Computed values

## TmPO4 (thulium orthophosphate) (I41/amd)
LAK results
bulk modulus: 164 GPa
experiment: bulk modulus = 135 GPa (zircon, high-pressure powder XRD)

## huanzalaite (magnesium tungsten oxide)
RPBE results
bulk modulus: 117 GPa
experiment: bulk modulus = 160 GPa (wolframite, powder, high-pressure x-ray diffraction)

## Sr (Fm-3m)
vdW-DF-cx results
net magnetic moment: 0.00 μB/atom

## Heusler MnRh2Ge
DFT (PBEsol) results
volume: 13.4 Å³/atom

## ceria (CeO2) (Fm-3m)
rVV10 results
isotropic shear modulus: 71.4 GPa
isotropic Young's modulus: 188 GPa
isotropic Poisson's ratio: 0.318
elastic constant C11: 323 GPa
elastic constant C12: 97.6 GPa
elastic constant C13: 97.6 GPa
experiment: shear modulus = 82.7 GPa (cubic fluorite, ceramic, ultrasonic shear sound speed and XRD density), Young's modulus = 200 GPa (ceramic, 297 K), Poisson's ratio = 0.3 (fluorite), C11 = 403 GPa (fluorite, single crystal, 298 K), C12 = 105 GPa (Brillouin scattering)

## CrF3 (chromium trifluoride) (R-3c)
HSE06 hybrid DFT results
calculated band gap: 5.22 eV

## Ag2CrO4 (Pnma)
revTPSS results
lattice constant a: 10.043 Å
lattice constant b: 7.001 Å
lattice constant c: 5.430 Å
experiment: a = 10.065, b = 7.013, c = 5.538 Å (powder X-ray diffraction, on the paper's own axes)

## KOH (potassium hydroxide) (P21/c)
optB86b-vdW results
calculated least direct gap: 3.97 eV